Q: What does DFT-r2SCAN give for TiMoTaC₃ (#156) (-3% uniaxial strain along [0001])?
A: The cell volume per atom is 10.4 A^3/atom.

Q: What does WC give for Mo2FeB2 (P4/mbm) (+2.4% biaxial strain in the (110) plane, other dimensions held)?
A: The net magnetic moment μ is 0.39 μB per atom.

Q: What does optB86b-vdW give for C₃₂H₁₆B₂Co₂O₈ (#2) (+2.4% uniaxial strain along [100])?
A: The calculated smallest direct gap is 1.612 eV.

Task: estimate the DFT-HSE06 result for Mo₄MnGaSe₈ (#216) (-2% biaxial strain in the (111) plane).
Answer: net magnetic moment μ 0.29 μB per atom

Q: What does vdW-DF give for Cu₅Zn₂Ga (#139) (+2.4% uniaxial strain along [110])?
A: The N(E) within ~0.2 eV of EF is 0.266 states/eV per atom.

Task: estimate the DFT-PBEsol result for AlInGa2PSb3 (P1).
Answer: lattice parameter a 4.267 Å, b-axis lattice constant 7.428 Å, lattice constant c 7.467 Å, crystal density 5.043 g/cm³ and average nearest-neighbor distance ⟨dNN⟩ 2.538 Å

Task: estimate the OFR2 result for UPt2In (I4/mmm) (+3% biaxial strain in the (001) plane).
Answer: N(E) within ~0.4 eV of EF 1.262 states/eV per atom and largest local spin magnetic moment μ_spin 1.901 Bohr magnetons

Task: estimate the DFT-r2SCAN result for ordered In₀.₂Sc₀.₈N (#87) (-1.5% biaxial strain in the (001) plane).
Answer: effective mass of electrons 0.50 mₑ

Q: What does DFT-r2SCAN give for Rh₇Ag (#225) (+1.2% biaxial strain in the (001) plane)?
A: The crystal density is 12.06 g/cm³, the average nearest-neighbor distance ⟨dNN⟩ is 2.711 Å, the shortest Rh nearest-neighbour distance is 2.711 Å, the maximum distance from Rh to its first-shell neighbors is 2.744 Å and the out-of-plane strain ε⊥ for the (001) orientation is -1.284 %.

Task: estimate the DFT-r2SCAN result for LuNiPb (P63mc) (at 2 GPa).
Answer: lattice parameter a 4.463 Å, lattice constant c 6.990 Å, crystal density 12.14 g/cm³, average nearest-neighbor distance ⟨dNN⟩ 2.719 Å, shortest Pb nearest-neighbour distance 2.648 Å and maximum distance from Pb to its first-shell neighbors 3.175 Å

Task: estimate the DFT-PBEsol result for TlHgBr₃ (#221).
Answer: cell volume per atom 32.7 A^3/atom

Q: What does PET-OMat-S (machine-learned potential) give for MnFe2Ga3 (Cmmm)?
A: The cell volume per atom is 13.0 A^3/atom.

Task: estimate the SevenNet-0 (machine-learned potential) result for CuGa₄MnSe₈ (#160) (+1.5% biaxial strain in the (0001) plane).
Answer: energy relative to the unstrained structure 3.417 meV atom⁻¹ and mean in-plane normal stress in the tension-positive convention 1.643 GPa

Q: What does MACE-MPA-0 (machine-learned potential) give for PbBi₃Fe₃TiO₁₂ (#146)?
A: The K0 is 92 GPa.

Task: estimate the DFT (LDA) result for In₂AlTeSe₂ (#8) (-3% biaxial strain in the (001) plane).
Answer: calculated smallest direct gap 1.273 eV

Task: estimate the optB88-vdW result for MnFeCo3Pt3 (P4mm).
Answer: N(E) within ~0.2 eV of EF 1.145 states/eV per atom, spin polarization near the Fermi level -4.66 % and largest local spin magnetic moment μ_spin 2.914 Bohr magnetons

Q: What does AM05 give for Fe₇Pt₂Pd₅ (#123) (remark: doubtful: it includes the strain energy of another functional's geometry)?
A: The enthalpy of formation is -0.08 eV per atom.

Q: What does DFT (LDA) give for ordered In₀.₂₅Al₀.₇₅As₀.₅P₀.₅ (#156) (-1.5% uniaxial strain along [11-20])?
A: The harmonic mean of the directional hole effective masses is 0.305 mₑ, the energy relative to the unstrained structure is 1.760 meV atom⁻¹ and the axial stress under uniaxial loading (tensile positive) is -1.659 GPa.

Q: What does DFT-HSE06 give for Zn6MnO8 (Fm-3m)?
A: The calculated E_gap is 3.19 eV.

Task: estimate the AM05 result for ordered In₀.₆Al₀.₄As₀.₆Sb₀.₄ (#44) (remark: doubtful: it includes the strain energy of another functional's geometry).
Answer: enthalpy of formation -0.17 eV per atom

Q: What does r2SCAN+D3(BJ) give for AuFeIBr₃ (#1)?
A: The enthalpy of formation is -0.59 eV per atom.

Task: estimate the GW (G0W0@PBEsol) result for LaF3 (P63/mmc) (-1% uniaxial strain along [0001]).
Answer: calculated E_gap 10.69 eV
When unstrained LaF3 (P-3c1) is measured, the optical gap is 10.1 eV (295 K, synchrotron VUV absorption edge).

Task: estimate the DFT-r2SCAN result for PtPdGeSi (#99).
Answer: N(E) within ~0.2 eV of EF 0.172 states/eV per atom, ⟨vF⟩ 8.408 10⁵ m/s, Hill-averaged shear modulus GH 64.11 GPa, Young's modulus (Voigt–Reuss–Hill average) 169.6 GPa, elastic constant C11 185.4 GPa and elastic constant C12 131.8 GPa

Task: estimate the PET-OMAD-S (machine-learned potential) result for MgNbPt₂ (#123).
Answer: Hill-averaged shear modulus GH 81.23 GPa, Young's modulus (Voigt–Reuss–Hill average) 208.9 GPa, elastic constant C11 262.8 GPa, elastic constant C12 93.79 GPa, elastic constant C13 128.3 GPa and elastic constant C33 235.3 GPa